Computed values

ZrNF(1 1 0) surface (F-43m), 3.6-Å-thick slab by PBEsol → calculated direct band gap 3.646 eV
MgZn3O4 (P3m1), N substituting for O (site 1 of 4), 1 in 16 by SevenNet-l3i5 (machine-learned potential) → substitution energy 4.55 eV
Li2PtH4 (I4/mmm), substitutional Ag impurity at the Pt site (Ag_{Pt}), 1 out of 4 by PBE (remark: doubtful: it includes the strain energy of another functional's geometry) → substitution energy 3.09 eV
SnGe2C3 (P3m1) by PBEsol → mean atomic volume 13.3 Å³/atom
Ca2SrPBi(1 1 0) surface (P4/mmm), 6.1-Å-thick slab by PBE → mean nearest-neighbour distance 2.915 Å, height difference between the highest and lowest nuclei in the film 3.293 Å, shortest interatomic distance 2.709 Å
galaxite (MnAl2O4), neutral O monovacancy (V_{O}), relative to the pure elements, supercell of 56 atoms by PBE → formation energy E_f 5.80 eV
In4AlPAs4 (Cm), neutral As monovacancy (V_{As}) (site 2 of 4), calculated in a cell of 30 atoms by PBE → calculated energy gap between occupied and unoccupied states 0.000 eV
Ta5VC6(1 0 0) surface (C2/m), 19.8-Å-thick slab by LDA → E_vac − E_F 3.97 eV
low cristobalite (SiO2), neutral O monovacancy (V_{O}), calculated in a cell of 24 atoms by PBEsol → mean outward displacement of first-shell atoms from the defect site -0.289 Å
AgCoAl(1 1 0) surface (I4mm), 10.2-Å-thick slab by PBEsol → E_vac − E_F 4.69 eV
In3P2As(0 1 0) surface (Imm2), 19.2-Å-thick slab by HSE06 → ionisation energy 5.40 eV
Mo2GeSi3(0 1 0) surface (Amm2), 4.6-Å-thick slab by PW91 → E_vac − E_F 4.47 eV
IrPt3Ag4 (P-6m2) by PET-OMat-S (machine-learned potential) → incompressibility 168 GPa
K2ClBr(11-20) surface (R-3m), 9.0-Å-thick slab by PBEsol → EA 1.58 eV
Ga4PN3 (P-43m), substitutional C impurity at the N site (C_{N}), 1 out of 12 by PBE (remark: doubtful: it includes the strain energy of another functional's geometry) → substitution energy 2.47 eV
InGa3AlPAs4 (Cm) by r2SCANh → calculated band gap 1.52 eV
orthorhombic MoGe2(0 1 0) surface, 5.2-Å-thick slab by PBEsol (remark: doubtful: it includes the strain energy of another functional's geometry) → surface energy per unit area 1.93 J m⁻²
Ta2NbP3, (10-10) thin film, approximately 10 Å in thickness, {11-20}-oriented in the parent hexagonal frame, zirconium in place of the outermost tantalum by r2SCAN+rVV10 → average DOS within approximately ±0.2 eV of the Fermi level 0.657 states/eV per atom
CoCuAl2(1 0 0) surface (Pmn2_1), 6.2-Å-thick slab by EAM (force field) → surface energy per unit area 1.31 J m⁻²
Na2Sr6BiSbO12 (R-3) by B3LYP (remark: doubtful: it includes the strain energy of another functional's geometry) → NaSr3BiO6–NaSr3SbO6 mixing energy (R-3c endmembers as reference) 1.820 meV/atom
GaAl4As5 (Cm), (010) surface, 8.0 Å film by optB88-vdW → calculated band gap 1.28 eV
BN (Fmm2), two-dimensional (2D) nanosheet, 3L by LDA → calculated direct band gap 4.042 eV [observed: BN (hexagonal layered, P63/mmc): smallest direct gap = 6.36 eV (film, 300 K, photocurrent excitation spectroscopy)]
Zr4PtZn, (100) thin film, thickness ≈ 11 Å, indexed as {001} in the underlying tetragonal cell, Ta substituted for the outermost Zr by WC → average DOS within approximately ±0.2 eV of the Fermi level 1.218 states/eV per atom
cubic ZrOS(0 0 1) surface, 8.6-Å-thick slab by HSE06@PBE → ionisation energy 5.67 eV
epsilon-Bi2O3(0 0 1) surface, 11.2-Å-thick slab by PBEsol → mean nearest-neighbour distance 2.127 Å, height difference between the highest and lowest nuclei in the film 11.43 Å, shortest interatomic distance 2.077 Å
L11 NiCu(10-10) surface (R-3m), 3.6-Å-thick slab by vdW-DF-C09 → average DOS within approximately ±0.2 eV of the Fermi level 1.472 states/eV per atom
Ge3C (R3m), substitutional P impurity at the Ge site (P_{Ge}) (site 9 of 12), doped with 8.33% phosphorus by PBEsol → average DOS within approximately ±0.4 eV of the Fermi level 0.178 states/eV per atom
SnGeSi (P3m1) by PBE → average DOS within approximately ±0.4 eV of the Fermi level 0.075 states/eV per atom
YSn3(1 1 1) surface (Pm-3m), 5.3-Å-thick slab by LDA → mean nearest-neighbour distance 3.176 Å, height difference between the highest and lowest nuclei in the film 2.776 Å, shortest interatomic distance 3.155 Å
MnCdPI(11-20) surface (P3m1), 7.8-Å-thick slab by PBE (remark: doubtful: the cells may differ in a second way, such as a distortion that only some of them made, so their differences needn't come from the stated change) → mean nearest-neighbour distance 2.473 Å, height difference between the highest and lowest nuclei in the film 9.303 Å, shortest interatomic distance 2.240 Å
PtSn4-type IrSn4(1 1 0) surface, 5.6-Å-thick slab by r2SCAN (remark: doubtful: it includes the strain energy of another functional's geometry) → surface energy per unit area 0.58 J m⁻²
BiCuSeO(1 0 0) surface (P4/nmm), 5.9-Å-thick slab by PBEsol (remark: doubtful: it includes the strain energy of another functional's geometry) → surface energy per unit area 0.78 J m⁻²